Computed values

orthorhombic ordered Mg0.25Zn0.75O (No. 25), (001)-plane biaxial strain: -3%
functional: BLYP
calculated band gap: 1.36 eV
observed: Mg0.25Zn0.75O (alloy, P63mc): band gap = 3.83 eV (film, optical absorption)